Simulation summary

## hexagonal neptunium trifluoride (space group P63/m)
HSEsol results
mean atomic volume: 15.6 Å^3/atom

## tetragonal HfPd8 (space group I4/mmm)
HSE06 hybrid DFT results
mean atomic volume: 15.4 Å^3/atom

## monoclinic ordered MgSe0.25S0.25Te0.5 (space group C2)
DFT (PBEsol) results
mean atomic volume: 28.5 Å^3/atom

## rhombohedral PtPdSi2 (space group R3m)
PET-OMat-S (machine-learned potential) results
mean atomic volume: 14.8 Å^3/atom

## Tl4MnSnF12 (space group R-3m), at 8 GPa
DFT (PBEsol) results
mean atomic volume: 14.1 Å^3/atom

## chalcopyrite copper aluminum disulfide, (001) in-plane biaxial strain of -0.5%
PET-MAD-S 1.6 (machine-learned potential) results
mean atomic volume: 18.3 Å^3/atom
experiment: unstrained CuAlS2 (I-42d): volume = 18.57 Å³/atom (diffraction)

## PdAg2Sn4 (space group C2/m)
optPBE-vdW results
mean atomic volume: 23.5 Å^3/atom

## karrooite (MgTi2O5) (space group Cmcm), +0.8% biaxial strain in the (010) plane
r2SCAN meta-GGA results
mean atomic volume: 11.5 Å^3/atom
experiment: unstrained MgTi2O5 (Cmcm): volume = 11.37 Å³/atom (diffraction)

## trigonal ordered GaSe0.625S0.375 (space group P3m1), (0001) in-plane biaxial strain of +2%
rev-vdW-DF2 results
mean atomic volume: 24.3 Å^3/atom

## rhombohedral CaAl2As2 (space group R-3m)
r2SCAN meta-GGA results
mean atomic volume: 23.3 Å^3/atom

## trigonal Sr3Mg2Ag2Bi4 (space group P-3m1), (0001) in-plane biaxial strain of +1.2%
DFT (PBEsol) results
mean atomic volume: 30.6 Å^3/atom

## Cu (space group Fm-3m)
EAM (force field) results
mean atomic volume: 11.8 Å^3/atom
experiment: volume = 11.49 Å³/atom (180 K, diffraction)

## hexagonal BaMoSe3 (space group P63/mmc), P = 2 GPa
DFT (PBEsol) results
mean atomic volume: 23.9 Å^3/atom

## rhombohedral TiRuCN (space group R3m)
SevenNet-0 (machine-learned potential) results
mean atomic volume: 10.4 Å^3/atom

## monoclinic AsFCl2 (space group Cm), P = 2 GPa
r²SCAN+D3(BJ) results
remark: doubtful: it relaxed to a cell whose proportions differ from the given one's by over 8%
mean atomic volume: 22.2 Å^3/atom

## rhombohedral Ti2NbCo6Ni3 (space group R3m)
r2SCAN meta-GGA results
mean atomic volume: 11.4 Å^3/atom